At the DFT (PBE) level, In3Ag3Zn2 (space group P-6m2) shows a density of 8.196 g/cm³, a mean distance to the nearest neighbour of 2.879 Å, a lattice constant a of 6.435 Å, a lattice constant c of 4.513 Å and a mean distance from the Zn site to its 12 nearest neighbours of 3.049 Å.
At the MACE-MPA-0 (machine-learned potential) level, L12 SnPd3 (space group Pm-3m) shows a shear modulus (Hill average) of 56.51 GPa, a Young's modulus (Hill average) of 150.3 GPa, an elastic constant C11 of 204.0 GPa, an elastic constant C12 of 119.6 GPa, an elastic constant C44 of 68.72 GPa and a Poisson's ratio (Hill average) of 0.330.
At the GW (G₀W₀@PBE) level, GeSi5 (space group P3m1) ((0001) in-plane biaxial strain of +1.5%) shows a calculated smallest direct gap of 1.611 eV.
At the DFT (PBE) level, a sheet of MoSSe shows a lowest optical phonon at the zone centre (negative if imaginary) of 194.2 cm⁻¹.
At the DFT (PBEsol) level, TaNO (space group C2/m) (+0.8% uniaxial strain along [001]) shows a volume of 13.5 Å³/atom. Experimentally, unstrained TaNO (C2/m) has a volume of 13.51 Å³/atom (diffraction).
According to MACE-MPA-0 (machine-learned potential), W7Ta (space group Cmmm) has a bulk modulus of 352 GPa.
According to PBE+D3, ordered In0.5Ga0.5S (space group P-6m2) has an energy of formation of -0.66 eV/atom.
According to DFT (PBEsol), PbHgSeTe (space group R3m) has a density of 6.872 g/cm³, a mean distance to the nearest neighbour of 2.787 Å, a lattice constant a of 4.641 Å, a lattice constant c of 23.88 Å and a mean distance from the Pb site to its 4 nearest neighbours of 2.987 Å.
At the DFT (PBEsol) level, MoNb2Ti2N5 (space group Cm) shows a lattice constant a of 10.21 Å, a lattice constant b of 2.992 Å, a lattice constant c of 7.487 Å, a density of 7.510 g/cm³, a mean distance to the nearest neighbour of 2.105 Å and a β of the conventional cell of 120.1 °.
At the SevenNet-l3i5 (machine-learned potential) level, TaNS (space group C2/m) (remark: doubtful: it relaxed to a cell whose proportions differ from the given one's by over 8%) shows a shear modulus (Hill average) of 10.20 GPa, a Young's modulus (Hill average) of 26.39 GPa, a Poisson's ratio (Hill average) of 0.294, a longitudinal speed of sound in a polycrystal of 2.365 km/s, a transverse speed of sound in a polycrystal of 1.278 km/s and an elastic Debye temperature of 156.2 K.
At the PBE+D3 level, CdZnTe2 (space group P3m1) (remark: without LO-TO splitting) shows a top optical phonon of 173 cm-1.
According to DFT (PBEsol), a 2D sheet of WS2 has a lattice constant a of 3.146 Å, a mean distance to the nearest neighbour of 2.399 Å and a height between the outermost atoms of 3.136 Å.